Calculated properties

* TaZrN (P4/nmm): PET-OMAD-S (machine-learned potential) average volume per atom 14.5 Å³ per atom
* monoclinic aluminum gallium carbide (Al4Ga8C3) (C2): SevenNet-l3i5 (machine-learned potential) average volume per atom 19.4 Å³ per atom
* Nb (Im-3m): r²SCAN+SOC average volume per atom 18.0 Å³ per atom [experiment: volume = 17.98 Å³/atom (diffraction)]
* bcc W: PBEsol average volume per atom 15.7 Å³ per atom [experiment: volume = 15.85 Å³/atom (298 K, diffraction)]